First-principles data

Q: What does PBEsol give for cubic GaGeV6 in Pm-3, no. 200 (ε_biax = +2% in the (001) plane, all other strains zero) (remark: doubtful)?
A: The energy difference ΔE with respect to the unstrained lattice is 12.35 meV atom⁻¹.

Task: estimate the r2SCAN result for a two-dimensional crystal of Ga3SSeTe (biaxial in-plane strain ε = +1.5%).
Answer: ionization energy 5.84 eV

Task: estimate the PBE+D3 result for elpasolite AgCl6Cs2Sb (-3% strain along the [001] axis, no transverse cell relaxation).
Answer: calculated smallest direct gap 2.364 eV

Q: What does B3PW91 give for alpha-CsCl in Pm-3m (+1.5% biaxial strain in the (111) plane, other dimensions held)?
A: The calculated electronic band gap is 6.97 eV.
In the lab, unstrained CsCl (Pm-3m) shows a band gap of 8.3 eV.

Task: estimate the PBEsol result for rutile SnO2 in P42/mnm.
Answer: calculated electronic band gap 0.83 eV
Experiment gives it a band gap of 3.54 eV.

Q: What does r2SCAN give for a two-dimensional crystal of Hf2S2Se4Zr (+1.5% in-plane uniaxial strain perpendicular to the shortest lattice vector) (remark: without LO-TO splitting)?
A: The highest optical phonon frequency at Γ is 301 cm⁻¹.

Task: estimate the LDA result for InAlSb2 in P-4m2.
Answer: calculated electronic band gap 0.56 eV

Task: estimate the r2SCAN result for monoclinic GaN2Y in Cm, no. 8.
Answer: calculated electronic band gap 1.90 eV

Task: estimate the PBE result for a two-dimensional crystal of HfSe4Zr.
Answer: harmonic mean of the directional hole effective masses 0.167 m_0

Q: What does PBEsol give for monoclinic Ga3In2N5 in C2, no. 5 (under uniaxial strain of -2% in the [010] direction)?
A: The electron band mass is 0.08 m_0.

Q: What does revPBE+D3(BJ) give for As2STe2 in R3m (on the lattice of Sb2STe2)?
A: The electron band mass is 0.15 m_0.

Task: estimate the PET-OMAD-S (machine-learned potential) result for rutile GeO2 in P42/mnm (+0.5% biaxial strain in the (001) plane).
Answer: energy difference ΔE with respect to the unstrained lattice 0.519 meV atom⁻¹ and average in-plane stress (tensile positive) 1.745 GPa

Q: What does PBE give for cubic Al3N4Sc in Pm-3m, no. 221 (12 GPa)?
A: The lattice parameter along the a axis is 4.149 Å, the density ρ is 4.228 g/cm^3, the mean nearest-neighbour (NN) spacing is 2.075 Å, the min. Sc–1NN distance is 2.075 Å, the d_max from Sc to its first coordination shell is 2.075 Å and the relative volume change is -4.653 %.

Task: estimate the HSE06+D3(BJ)-ATM result for monoclinic HfS8Sn2Zr in Pm, no. 6 (ε_biax = +2% in the (001) plane, all other strains zero).
Answer: calculated smallest direct gap 1.972 eV

Q: What does PBEsol give for cubic CMn3Sn in Pm-3m, no. 221?
A: The atomic volume is 11.3 Å³ per atom.

Task: estimate the PBE result for monoclinic CuZr in Cm, no. 8 (ε_biax = +1.2% in the (100) plane).
Answer: mean density of states in a window of roughly ±0.2 eV centred on EF 0.987 states/eV per atom

Q: What does HSE06 give for tetragonal AgBiBr6Cs2 in P4/mmm, no. 123?
A: The calculated electronic band gap is 0.00 eV.
As measured, AgBiBr6Cs2 (double perovskite, Fm-3m) has a band gap of 1.95 eV (single crystal, indirect).

Q: What does LDA give for BP in P-6m2?
A: The Voigt–Reuss–Hill shear modulus is 48.38 GPa, the VRH-averaged elastic modulus E is 119.0 GPa, the elastic stiffness coefficient c11 is 422.1 GPa, the elastic stiffness coefficient c12 is 117.9 GPa and the elastic stiffness coefficient c13 is 0.53 GPa.
Measurements on BP (F-43m) find a shear modulus of 136 GPa and a Young's modulus of 324 GPa.

Task: estimate the PBEsol result for orthorhombic AsMg3P in Pmm2, no. 25 (ε_biax = +1% in the (001) plane).
Answer: d_max from P to its first coordination shell 2.654 Å and relative change in the (001) interplanar spacing -0.569 %

Q: What does PET-MAD-S 1.6 (machine-learned potential) give for rhombohedral Bi2GePb in R3m, no. 160 (remark: doubtful: it relaxed to a cell whose proportions differ from the given one's by over 8%)?
A: The lowest optical phonon frequency at Γ (imaginary shown as negative) is 32.57 cm⁻¹.

Q: What does RPBE give for hexagonal MoP3TaW in P-6m2, no. 187 (P-6m2 atomic arrangement with 0% mixed pairs) (remark: doubtful: it includes the strain energy of another functional's geometry)?
A: The relative energy E_rel (reference: P3m1 ordering) is -10.89 meV atom⁻¹.

Q: What does r2SCAN give for rhombohedral CoPd in R-3m, no. 166 (ε_biax = -1.5% in the (0001) plane) (remark: not the ground state)?
A: The mean density of states in a window of roughly ±0.4 eV centred on EF is 1.222 states/eV per atom and the maximum spin magnetic moment on a single atom is 2.068 μ_B.
In the lab, unstrained CoPd (phase not stated) shows an ordered moment of 1.97 μB (for Co, neutron diffraction).

Q: What does PET-MAD-S 1.6 (machine-learned potential) give for cubic AsIn4N3 in P-43m, no. 215 (under uniaxial strain of +0.75% in the [111] direction)?
A: The atomic volume is 18.4 Å³ per atom.

Q: What does GFN1-xTB (tight binding) give for InP (ε_biax = +1% in the (001) plane)?
A: The atomic volume is 26.9 Å³ per atom.
In experiments on unstrained InP (F-43m), the volume is 25.27 Å³/atom (diffraction).

Q: What does PET-OMat-S (machine-learned potential) give for Zn2SSe in P3m1 (-1.5% uniaxial strain along [0001])?
A: The atomic volume is 21.7 Å³ per atom.

Q: What does PBE give for tetragonal BN2Sc in P4/mmm, no. 123 (remark: without LO-TO splitting)?
A: The highest optical phonon frequency at Γ is 702 cm⁻¹.

Q: What does PBEsol give for monoclinic S2Zr in P2_1/c, no. 14 (under uniaxial strain of +0.75% in the [001] direction)?
A: The calculated electronic band gap is 0.48 eV.
Experiment gives unstrained S2Zr (phase not stated) a band gap of 1.68 eV (single crystal, 298 K, indirect, E perpendicular to c, optical transmission).

Task: estimate the PBE result for VMoSi2 in Pmmm.
Answer: atomic volume 13.7 Å³ per atom

Task: estimate the PBEsol result for hexagonal CLi6S in P-6m2, no. 187 (ε_biax = +3% in the (0001) plane) (remark: doubtful).
Answer: lattice parameter along the a axis 4.090 Å, cell parameter along the c axis 7.152 Å, mean nearest-neighbour (NN) spacing 2.195 Å and d_max from C to its first coordination shell 2.594 Å

Q: What does LDA give for a two-dimensional crystal of MoS2Se2W?
A: The electron affinity χ is 4.19 eV.

Task: estimate the PBE result for Pb2TiSnO6 in I4mm (at 6 GPa).
Answer: electron band mass 0.32 m_0

Q: What does MACE-MPA-0 (machine-learned potential) give for orthorhombic CMoN3Ti3 in Amm2, no. 38 (ε_biax = -3% in the (001) plane)?
A: The energy difference ΔE with respect to the unstrained lattice is 39.42 meV atom⁻¹ and the average in-plane stress (tensile positive) is -23.84 GPa.